Crystal & Space group & System & Functional & Remark & Result & experiment \\
\hline
Ta3Ti2C5 & C2/m & +1.5% uniaxial strain along [010] & AM05 & - & density of states within about 0.2 eV of the Fermi level 0.306 states/eV per atom & - \\
Ti2CrN3 & Immm & +3% shear strain between [100] and [010] & PET-OMat-S (machine-learned potential) & - & energy relative to the unstrained cell 2.902 meV/atom; shear stress 3.327 GPa & - \\
open-framework Si (Si24) & - & - & HSE06@PBE & - & calculated band gap 1.03 eV & band gap 1.29 eV (powder, optical absorption edge) \\
Ru2IrNi & P3m1, #156 & - & PET-OMat-S (machine-learned potential) & - & lowest optical phonon at the zone centre (negative if imaginary) 102.3 cm⁻¹ & - \\
YGaO3 & P63/mmc, #194 & - & PBE & - & volume 12.7 Å³ per atom & - \\
fergusonite YNbO4 & - & - & rev-vdW-DF2 & - & hole mass (harmonic mean over directions) 1.798 m_e & - \\
Ba2ZrSnO6 & P4/mmm, #123 & -2% uniaxial strain along [001] & rigid-ion Morse (force field) & - & energy relative to the unstrained cell 5.385 meV/atom; uniaxial stress, positive in tension -6.155 GPa & - \\
WPb2 & P6222, #180 & - & LDA (VWN) & doubtful & density of states at the Fermi level 0.707 states/eV per atom & - \\